Simulation summary

1. tetragonal B2AlN3 (I-4m2): PBE+D3(BJ) (remark: doubtful: it includes the strain energy of another functional's geometry) formation energy -1.1 eV per atom
2. orthorhombic SnSi (tin silicide) (Pmma), (100) surface, 8.6 Å slab, dangling bonds saturated with H: PBEsol (remark: doubtful: it includes the strain energy of another functional's geometry) surface energy relative to the bulk and H2 molecules 0.252 J/m²
3. rhombohedral GaAlP2 (gallium aluminum phosphide) (R3m), (11-20) surface, 5.8 Å thick layer: HSE06@PBE ionization potential 6.0 eV
4. hexagonal close-packed elemental lithium, (0001) surface, 5.0 Å thick layer: revPBE work function 3.5 eV [experimental value: Li (bcc, Im-3m): work function 2.9 eV (polycrystal, field emission)]
5. SiGeO4 (P21), (100) surface, 4.4 Å film: PBE electron affinity 4.5 eV
6. monoclinic Na3BSe3 (C2/c): LDA+SOC mean electron effective mass 1.32 electron masses
7. chalcopyrite silver gallium disulfide (I-42d), Na replacing Ag (Na_Ag), 1 out of 8: PBE calculated widest gap near the Fermi level 1.128 eV, calculated gap between filled and empty levels 1.128 eV [experimental value: undoped AgGaS2 (I-42d): band gap 2.75 eV (298 K)]
8. cubic perovskite barium zirconium oxide: PBEsol volume 15 Å³ per atom [experimental value: volume 14.73 Å³/atom (diffraction)]
9. monoclinic Pb2SSe (Cm): WC (remark: doubtful: it includes the strain energy of another functional's geometry) formation energy -0.5 eV per atom
10. monoclinic MgCdSn2O6 (magnesium cadmium tin oxide) (Cm): MACE-MPA-0 (machine-learned potential) shear modulus (Hill average) 27.00 GPa, Young's modulus (Hill average) 71.31 GPa, highest zone-centre vibration of the computed cell 630.3 cm⁻¹, Poisson's ratio (Hill average) 0.321, longitudinal speed of sound in a polycrystal 4.207 km/s, transverse speed of sound in a polycrystal 2.162 km/s
11. tetragonal intermetallic ZrCrRu2 (P4/mmm), (110) surface, 4.5 Å thick layer: PBE density of states within about 0.2 eV of the Fermi level 1.242 states/eV per atom, spin polarisation near the Fermi level 43.10 %, largest spin moment on one atom 2.367 μB
12. rhombohedral LiSr3SbO6 (R-3c), Zn replacing Li (Zn_Li), 1 out of 4: PBE+D3 (remark: doubtful: it includes the strain energy of another functional's geometry) substitution energy 3.8 eV